DFT results

With r²SCAN+U, we obtain for CsCo(SO$_4$)$_2$ (#2) a m$_e$* (DOS) of 21 m_0, an effective density of states in the conduction band at 300 K of 2.5e+21 per cm³, an energy offset of the next same-spin conduction band of 0.16 eV, a m$_h$ of 9.6 m_0, a density of states effective mass of holes of 13 m_0 and an effective DOS N$_v$ (T = 300 K) of 1.2e+21 per cm³.

Calculations on stannite Cu$_2$HgSnSe$_4$ (#121) with r²SCAN yield a lightness in the CIE L*a*b* color space of 60, an a* coordinate in CIELAB color space of -2, a b* of 4 and a C*$_{ab}$ of 4.

As measured, CaAgSb (Pnma) has a volume of 24.75 Å³/atom (diffraction). Calculations on CaAgSb (#216) with r²SCAN+rVV10 yield an average volume per atom of 25.7 Å³/atom.

With r²SCAN, we obtain for Y$_2$Rh$_3$Ir (#166) a mean Bader basin volume V$_{Bader}$ of Y of 14.4 Å3, a mean Bader basin volume V$_{Bader}$ of Rh of 18.6 Å3 and a mean Bader basin volume V$_{Bader}$ of Ir of 21.2 Å3.

Calculations on Rh$_3$Zn$_5$ (#139) with r²SCAN yield a maximum ρλ over the transport axes of 20.3 ×10⁻¹⁶ Ω m².

Calculations on Sr$_2$Rh$_2$CuGe$_3$ (#38) with r²SCAN yield a D(E$_F$) of 0.50 per eV per atom.

With r²SCAN+rVV10, we obtain for Y$_5$SnSe$_5$ (#12) an average volume per atom of 27.0 Å³/atom.

Calculations on Er2Ni3Si5 (Ibam) with r²SCAN yield a closest Ni–Si contact distance of 2.25 Å and a closest Er–Si contact distance of 2.83 Å.